Simulation summary

Experiment gives unstrained MgSiO3 (Pbca) a volume of 10.41 Å³/atom (diffraction). Within PET-OMat-S+D3(BJ) (machine-learned potential), magnesium metasilicate post-perovskite (space group No. 63) (under uniaxial strain of -1% in the [010] direction) is found to have a cell volume per atom of 8 A^3/atom.
ordered ZnSe₀.₅Te₀.₅ (space group No. 122) was studied in PET-OMat-S (machine-learned potential), where its cell volume per atom equals 26 A^3/atom.
Cs₂ThCl₄Br₂ (space group No. 12) was studied in PBEsol, where its cell volume per atom equals 35 A^3/atom.
Measurements on CaGeP2O8 (C2/c) find a volume of 11.48 Å³/atom (293 K, diffraction). CaGeP2O8 (space group C2/m) was studied in LDA, where its cell volume per atom equals 11 A^3/atom.
Within r2SCAN, PtAl (space group Pmmn) is found to have a cell volume per atom of 15 A^3/atom.
Within PBEsol, Sr₂HgP₂ (space group No. 139) is found to have a cell volume per atom of 30 A^3/atom.
LiNbPtCd (space group F-43m) was studied in r2SCAN, where its cell volume per atom equals 16 A^3/atom.
Ca4NSbTe (space group Cmcm) was studied in PET-OMat-S (machine-learned potential), where its cell volume per atom equals 26 A^3/atom.
Pd₆GeSi₂ (space group No. 189) was studied in SevenNet-0 (machine-learned potential) (remark: doubtful: it relaxed to a cell whose proportions differ from the given one's by over 8%), where its cell volume per atom equals 15 A^3/atom.
Within PBEsol, Y3Lu5O4 (space group C2) is found to have a cell volume per atom of 18 A^3/atom.
TaN₂F₄ (space group No. 2) (under uniaxial strain of -1.5% in the [001] direction) was studied in rVV10 (remark: doubtful: a label or description may not fit the structure that was computed), where its cell volume per atom equals 17 A^3/atom.
Within PET-MAD-S 1.6 (machine-learned potential), SrB₂PtO₆ (space group No. 148) (biaxial ε∥ = +3%, (112̄0) plane) is found to have a cell volume per atom of 12 A^3/atom.
TaAgCo2 (space group P4/mmm) was studied in PBEsol, where its cell volume per atom equals 14 A^3/atom.
AuZn5 (space group P-62m) (at 2.5 GPa) was studied in LDA, where its cell volume per atom equals 14 A^3/atom.
CuIn₂PSe₂ (space group No. 119) was studied in vdW-DF3-opt1, where its cell volume per atom equals 25 A^3/atom.
BaMg₂In₂ (space group No. 139) was studied in r2SCAN, where its cell volume per atom equals 30 A^3/atom.
Ir2Ni4In2BC (space group I4/mmm) was studied in SOGGA11, where its cell volume per atom equals 13 A^3/atom.
Within Stillinger-Weber (force field), ordered Zn₀.₂Hg₀.₈Te (space group No. 160) is found to have a cell volume per atom of 33 A^3/atom.
LuIrCoIn (space group No. 216) was studied in optB86b-vdW, where its cell volume per atom equals 17 A^3/atom.
Within HSE12, V2TaWGe8 (space group P-1) is found to have a cell volume per atom of 15 A^3/atom.
Within optB88-vdW, Au₂SnIn (space group No. 225) is found to have a cell volume per atom of 22 A^3/atom.
Co₂Ni₂GeTi (space group No. 99) was studied in PBEsol, where its cell volume per atom equals 12 A^3/atom.
Within BEEF-vdW, CdAl₂Se₃Te (space group No. 1) is found to have a cell volume per atom of 29 A^3/atom.
Within TM, aluminium monoxycarbide (space group No. 115) (biaxial ε∥ = -2%, (001) plane) is found to have a cell volume per atom of 11 A^3/atom.